Zr4ZnGa (I422, #97); r²SCAN; cell volume per atom 20.1 Å³/atom
BaCrF6 (R-3); GGA-PBEsol; cell volume per atom 19.1 Å³/atom; vs measured: BaCrF6 (R-3m): volume 13.83 Å³/atom (diffraction)
Ca4S3Se (P4/mmm), at 1.5 GPa; LDA; cell volume per atom 22.1 Å³/atom
Cu3AgSi2Se6 (P1, #1); GGA-PBEsol; cell volume per atom 21.1 Å³/atom
Cu2CdSnS2Te2 (Fmm2, #42); GGA-PBEsol; cell volume per atom 24.8 Å³/atom
L12 CrPt3, -0.75% biaxial strain in the (001) plane; PET-OMat-S (machine-learned potential); cell volume per atom 14.9 Å³/atom; vs measured: unstrained CrPt3 (Pm-3m): volume 14.52 Å³/atom (diffraction)
WCu (P-1, #2); PET-OMat-S (machine-learned potential); cell volume per atom 14.2 Å³/atom
SrSnS2 (R-3m, #166); PET-OMat-S (machine-learned potential); cell volume per atom 26.9 Å³/atom
ZnH4O2Br2 (C2/m, #12); r²SCAN; cell volume per atom 14.1 Å³/atom; vs measured: ZnH4O2Br2 (Immm): volume 15.95 Å³/atom (diffraction)
GaNbO4 (P2/c); r2SCAN+rVV10; cell volume per atom 10.5 Å³/atom; vs measured: GaNbO4 (C2): volume 12.59 Å³/atom (diffraction)
Ba10LaMg (I4/mmm); GGA-PBEsol; cell volume per atom 51.9 Å³/atom
Pb4Zn2SnTe7 (R3m, #160); GGA-PBEsol; cell volume per atom 29.8 Å³/atom
Hf2ZrN4 (C2/m, #12); GGA-PBEsol; cell volume per atom 13.1 Å³/atom
Cd2ZnSe2Te (Imm2, #44); r²SCAN; cell volume per atom 28.7 Å³/atom
BaSrZnTeO6 (Cm, #8); r²SCAN; cell volume per atom 13.1 Å³/atom
Ag2ZnHfTe4 (I-4, #82); HSE; cell volume per atom 32.5 Å³/atom
PbNbNO2 (I4cm, #108); r²SCAN; cell volume per atom 14.1 Å³/atom
Y2Ni8SnGe (Immm); GGA-PBEsol; cell volume per atom 14.2 Å³/atom
Y6Pt3Al2Ga (C2, #5); PET-OMat-S (machine-learned potential); cell volume per atom 23.4 Å³/atom
KTl2InBr4 (P2/m), -2.4% biaxial strain in the (100) plane; PET-OMat-S (machine-learned potential); cell volume per atom 37.5 Å³/atom
BaCu2Sn (R-3m, #166); GGA-PBEsol; cell volume per atom 24.0 Å³/atom
TiNi2Al9 (P-1, #2); HSE; cell volume per atom 14.7 Å³/atom
Mg2CdSc6In3 (C2/m), -1.2% biaxial strain in the (100) plane; PET-MAD-S 1.6 (machine-learned potential); cell volume per atom 22.0 Å³/atom
Ra3Sr2CaSe3Te3 (Cm, #8); PET-MAD-S 1.6 (machine-learned potential); cell volume per atom 37.8 Å³/atom